At the MACE-MPA-0 (machine-learned potential) level, In substituting for Ge (site 5 of 5) in Ge5Si7 (space group P1) (1 in 10) shows a substitution energy of 1.01 eV.
At the TPSS level, the (110) surface of orthorhombic tridymite (SiO2) (space group C2221) (13.2 Å film) shows a theoretical smallest direct gap of 1.792 eV. When bulk SiO2 (P42/mnm) is measured, the optical gap is 8.75 eV (single crystal, 290 K, optical absorption threshold).
According to PBEsol, a substitutional carbon impurity at the nitrogen site (site 6 of 6) in AlGa₂In₃N₆ (space group Cm) (8.33% C) (remark: doubtful) has a cell spin magnetic moment of 0.367 Bohr magnetons and a largest atomic spin magnetic moment of 0.089 Bohr magnetons.
According to r2SCAN, face-centered cubic Ti has a near-Fermi-level density of states (DOS, window half-width ≈ 0.4 eV) of 1.493 states/eV per atom.
At the PBEsol level, a (010)-oriented surface of GeN₄SiSn (space group P2₁/m) (7.8 Å film) shows a surface energy σ of 1.91 J/m2.
According to PBE+U+D3, a freestanding sheet of CuO₂Sn (space group P4mm) (3 layers) (remark: doubtful) has a near-Fermi-level density of states (DOS, window half-width ≈ 0.2 eV) of 0.323 states/eV per atom.
At the r2SCAN level, a (0001)-oriented surface of Pb₃Sn (space group P6₃/mmc) (11.3 Å film) (remark: doubtful: it includes the strain energy of another functional's geometry) shows a surface energy σ of 0.25 J/m2.
According to PBE, a (11-20)-oriented surface of InP₃Sb₂ (space group P-6m2) (7.0 Å film) has a work function φ of 4.49 eV.
At the PBE level, Al₂AsInLu₂ (space group Amm2) shows a near-Fermi-level density of states (DOS, window half-width ≈ 0.2 eV) of 0.303 states/eV per atom, a Voigt–Reuss–Hill shear modulus of 35.90 GPa and an isotropic Young's modulus in the Voigt–Reuss–Hill (VRH) scheme of 92.36 GPa.
According to r2SCAN, O₈Pb₅Sn (space group P4₂2₁2) has a bulk modulus of 53 GPa.
According to PBE, a substitutional phosphorus impurity at the carbon site in CGeSi₂ (space group P3m1) (1 in 9) has a substitution energy of -1.16 eV.
According to HSE06@PBE, a (111)-oriented surface of vacancy-ordered double perovskite Cl₆Rb₂Te (12.2 Å film) has a theoretical band gap of 3.52 eV. When bulk Cl6Rb2Te (Fm-3m) is measured, the optical gap is 2.38 eV (300 K, diffuse reflectance).
According to PW91, a (11-20)-oriented surface of MoP (space group P-6m2) (4.9 Å film) has a work function φ of 4.80 eV.
At the PBEsol level, a (10-10)-oriented surface of hexagonal close-packed Tc (14.1 Å film) shows a work function φ of 4.64 eV. Experimentally, Tc (P63/mmc) has a work function of 4.88 eV (polycrystal).
According to PBEsol, a (010)-oriented surface of BrClCs₂O₆ (space group Cm) (6.4 Å film) has an E_vac − E_CBM of 2.02 eV.
At the HSE06 level, a (110)-oriented surface of HKS (space group P2₁/m) (9.5 Å film) shows an E_vac − E_CBM of 1.13 eV.
According to PBE, the (100) surface of Ni2CuSn (space group Ama2) (6.5 Å film) has a surface energy σ of 1.15 J/m2.
According to RPBE, a (100)-oriented surface of NbO₆RuSr₂ (space group I4/m) (11.1 Å film) (remark: doubtful: it includes the strain energy of another functional's geometry) has a surface energy σ of 1.10 J/m2.
At the PBE level, a (10-10)-oriented surface of NiAs-type CrSb (3.4 Å film) (remark: doubtful: it includes the strain energy of another functional's geometry) shows a surface energy σ of 0.92 J/m2.
According to r2SCAN+rVV10, a neutral vacant tellurium site (site 4 of 5) in AuGaSb₂Te₅ (space group P3m1) (36-atom cell, from the pure elements) (remark: doubtful: it includes the strain energy of another functional's geometry) has an energy of formation of 1.62 eV.
According to HSE06@PBE, a freestanding sheet of Br₄MgZn (space group C2/m) (1 layer) has a theoretical band gap of 4.72 eV.
At the r2SCAN level, a (100)-oriented surface of AlIn₆ (space group C2/m) (11.7 Å film) shows a near-Fermi-level density of states (DOS, window half-width ≈ 0.2 eV) of 0.432 states/eV per atom.
According to LDA, AgCo (space group P-6m2) has a near-Fermi-level density of states (DOS, window half-width ≈ 0.4 eV) of 1.192 states/eV per atom, a spin polarization P close to the Fermi level of -74.15 % and a largest atomic spin magnetic moment of 1.669 Bohr magnetons.
At the PBEsol level, a substitutional gallium impurity at the aluminum site (next to 2 Ag and 10 Al) in AgAl₅ (space group C2/m) (1 in 30) shows a near-Fermi-level density of states (DOS, window half-width ≈ 0.4 eV) of 0.356 states/eV per atom.